Within GW (G0W0 from PBEsol), B1 LiF (pressurized to 4.5 GPa) is found to have a computed band gap of 14.0 eV. In the lab, LiF (Fm-3m) at ambient pressure shows a band gap of 14.4 eV.
hexagonal Li3P in P63/mmc was studied in DFT-HSE06, where its computed band gap equals 1.3 eV.
cubic Rb2S (pressurized to 6 GPa) was studied in GW (G0W0 from PBEsol), where its computed band gap equals 4.0 eV.
the lithium arsenide Li3As in Fm-3m (at the lattice parameters of Li3Sb) was studied in revPBE+D3(BJ)+SOC, where its computed band gap equals 1.1 eV.
Within rVV10, intermetallic TiW7 in Im-3m is found to have a computed band gap of 0.0 eV.
Within DFT-PBEsol, rocksalt SrTe in Fm-3m is found to have a computed band gap of 1.5 eV. Experimentally, it has a smallest direct gap of 3.6 eV (optical spectroscopy).
the gallium aluminum phosphide GaAl2P3 in P3m1 was studied in HSE06@PBE, where its computed band gap equals 2.3 eV.
Within GW (G0W0 from PBE), cubic GaAs (-1.5% biaxial strain parallel to (001)) is found to have a computed band gap of 1.4 eV. In experiments on unstrained GaAs (F-43m), the band gap is 1.4 eV (300 K).
the lanthanum sulfide La2S3 in P-3m1 was studied in RPBE+D3, where its computed band gap equals 2.3 eV. When La2S3 (phase not stated) is measured, the band gap is 3.0 eV.
Within DFT-HSE06, Ba2CuO2Cl in R-3m is found to have a computed band gap of 3.9 eV.
rocksalt ZnO was studied in SCAN, where its computed band gap equals 1.5 eV. Experiment gives ZnO (wurtzite, P63mc) a band gap of 3.37 eV (bulk).
the indium aluminum phosphide InAlP2 in P-4m2 (+0.8% biaxial strain parallel to (100)) was studied in GW (G0W0 from PBEsol), where its computed band gap equals 2.1 eV. When Al0.5In0.5P (alloy, F-43m) is measured, the smallest direct gap is 2.69 eV (film, 5 K).
B2 CoAl in Pm-3m (+1.5% biaxial strain parallel to (111)) was studied in DFT-r2SCAN, where its computed band gap equals 0.0 eV. As measured, unstrained CoAl (Pm-3m) has a band gap of 0 eV (metallic, no gap).
Within DFT-r2SCAN, rocksalt CaTe (pressurized to 0.5 GPa) is found to have a computed band gap of 1.9 eV. When CaTe (Fm-3m) at ambient pressure is measured, the optical gap is 4.1 eV.
V2CN in P3m1 (at the lattice parameters of Nb2CN) was studied in DFT-r2SCAN, where its computed band gap equals 0.0 eV.
Within DFT-PBEsol, the scandium indium aluminum nitride ScIn2AlN4 in Cmmm is found to have a computed band gap of 1.0 eV.
Within DFT-PBEsol, intermetallic LiAg7 in Fm-3m (at the lattice parameters of LiPt7) is found to have a computed band gap of 0.0 eV.
the aluminum hydride AlH3 in R-3c (pressurized to 3 GPa) was studied in DFT (LDA), where its computed band gap equals 2.4 eV. In experiments on AlH3 (R-3c) at ambient pressure, the optical gap is 3.72 eV (powder, UV-vis diffuse reflectance absorption edge).
Cu2ZnGeS4 in I-42m (at the lattice parameters of Cu2ZnGeSe4) was studied in B3LYP, where its computed band gap equals 1.1 eV. Experiment gives unstrained Cu2ZnGeS4 (stannite, I-42m) a band gap of 2.25 eV (300 K, direct).
Within DFT-r2SCAN, alpha-Sn in Fd-3m (uniaxially strained by -0.8% along [110]) is found to have a computed band gap of 0.0 eV. In experiments on unstrained Sn (Fd-3m), the band gap is 0 eV (at an unstated temperature).
Within DFT-r2SCAN, the beryllium zinc sulfide BeZnS2 in P-4m2 (uniaxial [100] strain of -3.6%, laterally clamped) is found to have a computed band gap of 3.1 eV.
the cadmium zinc selenide CdZn2Se3 in I-4m2 (at the lattice parameters of MgZn2Se3) was studied in HSE06@PBE, where its computed band gap equals 2.0 eV.
Within HSE06@PBE, the cadmium mercury sulfide CdHgS2 in P-4m2 is found to have a computed band gap of 1.2 eV.
Within DFT-r2SCAN, rocksalt LaP (uniaxially strained by -1.5% along [001]) (remark: doubtful: the gap is so narrow that the bands may be crossed or inverted) is found to have a computed band gap of 0.0 eV.